Computed values

Formula & Space group & Theory & Volume [Å³ per atom] & measured \\
\hline
Sr₃Ni & P6₃22, #182 & r2SCAN+rVV10 & 40.4 & - \\
BaSr₃Ag₄As₂Sb₂ & Cm, #8 & MACE-MPA-0 (machine-learned potential) & 27.8 & - \\
NbAuSe2 & P63/mmc & PET-OMAD-S (machine-learned potential) & 20.5 & - \\
RuRhAl₂ & P4/mmm, #123 & PET-OMat-S (machine-learned potential) & 13.5 & - \\
GeTe & Fmmm, #69 & r2SCAN+rVV10 & 26.8 & GeTe (Fm-3m): volume = 26.81 Å³/atom (diffraction) \\
LaAuO₃ & P2₁/m, #11 & DFT-r2SCAN & 15.8 & LaAuO3 (Pbcm): volume = 15.02 Å³/atom (diffraction) \\
FrRb₄H₅ & Immm, #71 & DFT-r2SCAN & 28.6 & - \\
CoPd2Cu3Sn2 & Pmmm & PET-OMat-S (machine-learned potential) & 14.8 & - \\
CaCu₂Si & R-3m, #166 & DFT-r2SCAN & 17.9 & - \\
Sc4AsPSe2 & P2/m & SevenNet-0 (machine-learned potential) & 20.4 & - \\
Ni₂CuAl & Pmmm, #47 & optPBE-vdW & 11.8 & - \\
Mn4Si3Ge & R3 & DFT-PBEsol & 11.5 & - \\
Ca₂AgCu₂ & C2/c, #15 & MACE-MPA-0 (machine-learned potential) & 21.9 & - \\
TaCoGe & P-43m, #215 & DFT-PBEsol & 15.8 & - \\
TaV4Si & Cmmm & DFT-PBEsol & 13.8 & - \\
CdPbSn₂Be₂Se₆ & Pm, #6 & DFT-PBEsol & 25.4 & - \\
Ca₂MgNi₂ & Immm, #71 & WC & 20.2 & - \\
BaMgSe2O8 & R-3 & DFT-HSE06 & 14.1 & - \\
Cr₃W₂ & C2/m, #12 & MACE-MPA-0 (machine-learned potential) & 13.7 & - \\
BaAg₄Zn₄ & I4/m, #87 & DFT-PBEsol & 20.6 & - \\
InGaSTe & P-3m1, #164 & rVV10 & 29.3 & - \\
Hg₆Zn₃Cd₃Se₄Te₈ & C2, #5 & Stillinger-Weber (force field) & 30.3 & - \\
SnSSe & P2/m, #10 & HSE06+D3 & 25.2 & - \\
Al₂BP₂As & P3m1, #156 & DFT-PBEsol & 18.2 & - \\